At the r2SCAN meta-GGA level, ordered Hg$_{0.6}$Zn$_{0.4}$S (space group Cm) shows a V/N of 23.2 Å3/atom.
At the vdW-DF-cx level, CdTiBr$_6$ (space group R-3) shows a V/N of 27.1 Å3/atom.
According to DFT (PBEsol), TaNb$_5$C$_6$ (space group R32) (-0.5% isotropic strain within the (0001) plane) has a V/N of 12.8 Å3/atom.
According to MACE-MPA-0 (machine-learned potential), NbSe (space group P-6m2) has a V/N of 17.6 Å3/atom.
According to DFT (PBEsol), CoRhNi$_{10}$ (space group I4/mmm) has a V/N of 10.7 Å3/atom.
According to OFR2, LaV$_2$B$_2$ (space group I4/mmm) has a V/N of 15.2 Å3/atom.
At the PET-OMat-S+D3(BJ) (machine-learned potential) level, ordered Ta$_{1.5}$Nb$_{0.5}$O$_5$ (space group Cm) (+1.6% isotropic strain within the (001) plane) shows a V/N of 14.4 Å3/atom.
At the TPSS level, alpha-LiBi shows a V/N of 23.3 Å3/atom.
According to r2SCAN meta-GGA, Cu$_2$Ga$_4$S$_6$IBr (space group P1) (P = 6 GPa) has a V/N of 20.0 Å3/atom.
At the r2SCAN+SOC level, Nb$_7$Ru (space group Im-3m) shows a V/N of 17.3 Å3/atom.
At the r2SCAN meta-GGA level, Cs$_4$Ca$_4$AsPSb$_2$ (space group Aem2) (P = 3 GPa) shows a V/N of 35.7 Å3/atom.
At the rVV10 level, Cl (space group I4/mmm) shows a V/N of 23.2 Å3/atom. In experiments on Cl (Cmce), the volume is 28.86 Å³/atom (113 K, diffraction).
According to DFT-LDA, SrCaNI (space group P6$_3$mc) has a V/N of 23.0 Å3/atom.
According to GFN1-xTB (tight binding), Pb4Se3Te (space group Pmmm) has a V/N of 27.1 Å3/atom.
At the PET-OMat-S+D3(BJ) (machine-learned potential) level, Se (space group C2/c) shows a V/N of 28.2 Å3/atom. When Se (P21/c) is measured, the volume is 29.25 Å³/atom (150 K, diffraction).
At the DFT (PBEsol) level, Ag2CuSiSe4 (space group I-42m) shows a V/N of 22.7 Å3/atom.